We ran DFT (LDA) on the (001) face of SnPb2S3 (Immm, orthorhombic) (12.4 Å film) and found that its E_vac − E_VBM is 4.17 eV.
When the (11-20) face of B2AsSb (R3m, rhombohedral) (3.5 Å film) is calculated with rSCAN, the E_vac − E_VBM is 5.37 eV.
When an ultrathin sheet of Janus SnSSe (P3m1, trigonal) (3 layers) is calculated with PBE+D3(BJ) (remark: doubtful), the E_vac − E_VBM is 6.37 eV.
We ran revTPSS on the (010) face of Ga2AlAs3 (Imm2, orthorhombic) (18.3 Å film) and found that its E_vac − E_VBM is 5.13 eV.
When the (100) face of AgCuS (silver copper sulfide) (Cmcm, orthorhombic) (5.9 Å film) is calculated with DFT-PBEsol, the E_vac − E_VBM is 5.45 eV.
We ran DFT-PBE on the (001) face of rocksalt scandium mononitride (6.8 Å film) and found that its E_vac − E_VBM is 3.51 eV.
When the (10-10) face of WZ aluminum arsenide (10.4 Å film) is calculated with HSE06@PBE, the E_vac − E_VBM is 5.76 eV. Experimentally, AlAs (F-43m) has an ionisation energy of 6 eV.
We ran DFT-PBEsol on the (11-20) surface of CdZn4Se3Te2 (R3m) (8.3 Å film) and found that its E_vac − E_VBM is 5.46 eV.
When the (001) face of Sr2PdO3 (Immm, orthorhombic) (19.1 Å film) is calculated with DFT-r2SCAN, the E_vac − E_VBM is 2.92 eV.
When the (11-20) surface of Ge3C (P3m1) (8.9 Å film) is calculated with DFT (LDA), the E_vac − E_VBM is 4.83 eV.
We ran DFT-PBE on the (0001) surface of 4H-Ge (P63/mmc) (6.6 Å film, hydrogen-capped) and found that its E_vac − E_VBM is 4.58 eV.
When the (100) face of Ge3Si2C (Imm2, orthorhombic) (3.6 Å film) is calculated with PW91, the E_vac − E_VBM is 4.93 eV.
We ran HSE06@PBE on the (11-20) face of MgZnO2 (P3m1, trigonal) (8.2 Å film) and found that its E_vac − E_VBM is 7.21 eV.
When the (110) face of rutile germania (15.9 Å film) is calculated with DFT (LDA), the E_vac − E_VBM is 8.13 eV.
When a (10-10)-oriented slab of ZnO (zinc(II) oxide) (about 11 Å thick) is calculated with optB88-vdW, the E_vac − E_VBM is 6.07 eV.
We ran PBE+D3(BJ) on an ultrathin sheet of Sb2S3 (antimony sulfide) (R-3m, rhombohedral) (3 layers) and found that its E_vac − E_VBM is 5.51 eV.
When an ultrathin sheet of Zn2PBr (P3m1, trigonal) (4 layers) is calculated with r2SCAN+D3(BJ) (remark: doubtful), the E_vac − E_VBM is 3.85 eV.
When an ultrathin sheet of InSbSTe2 (R3m, rhombohedral) (3 layers) is calculated with HSE06@PBE (remark: doubtful), the E_vac − E_VBM is 5.59 eV.
When the (110) face of ZnTe (zinc telluride) (6.4 Å film) is calculated with DFT-PBEsol, the E_vac − E_VBM is 5.21 eV. When it is measured, the ionisation energy is 5.75 eV ((110) face).
We ran PBE0@PBE on the (100) face of tetragonal zirconium dioxide (3.6 Å film) and found that its E_vac − E_VBM is 7.66 eV.
We ran PBE+D3(BJ) on an ultrathin sheet of Hf3S5Se (Cm, monoclinic) (1 layer) and found that its E_vac − E_VBM is 6.04 eV.
When the (11-20) surface of Ga2AlPAs2 (P3m1) (4.0 Å film) is calculated with DFT-PBEsol, the E_vac − E_VBM is 5.47 eV.
When the (001) face of ZrTiO4 (zirconium titanate) (P2_1, monoclinic) (10.3 Å film) is calculated with DFT-PBEsol, the E_vac − E_VBM is 4.35 eV.
When a (001) film of CsI (about 12 Å thick, with Ag for the outermost Cs) is calculated with PBE+D3, the E_vac − E_VBM is 6.43 eV.
When the (11-20) face of InGaP2 (P3m1, trigonal) (10.0 Å film) is calculated with WC, the E_vac − E_VBM is 5.31 eV.
When the (110) face of InAlN2 (I-42d, tetragonal) (10.0 Å film) is calculated with DFT-HSE06, the E_vac − E_VBM is 6.05 eV.
When the (100) face of tetragonal hafnia (3.6 Å film) is calculated with HSE06@PBE, the E_vac − E_VBM is 7.24 eV.
When the (0001) face of InCu3O2 (R-3m, rhombohedral) (6.5 Å film) is calculated with PBE+U, the E_vac − E_VBM is 4.90 eV.
When the (110) face of cubic boron arsenide (11.8 Å film) is calculated with HSE06@PBE, the E_vac − E_VBM is 5.45 eV.
When the (010) face of HfTiSe4 (Pc, monoclinic) (12.9 Å film) is calculated with DFT-PBEsol, the E_vac − E_VBM is 5.74 eV.
We ran DFT-PBE on the (10-10) surface of wurtzite ZnSe (P63mc) (10.5 Å film) and found that its E_vac − E_VBM is 5.69 eV. In the lab, ZnSe (F-43m) shows an ionisation energy of 6.7 eV (approximate value).
We ran DFT-PBE on the (010) face of SiO2 (silicon dioxide) (Pna2_1, orthorhombic) (10.6 Å film) and found that its E_vac − E_VBM is 7.98 eV. Measurements on SiO2 (amorphous) find an ionisation energy of 9.4 eV.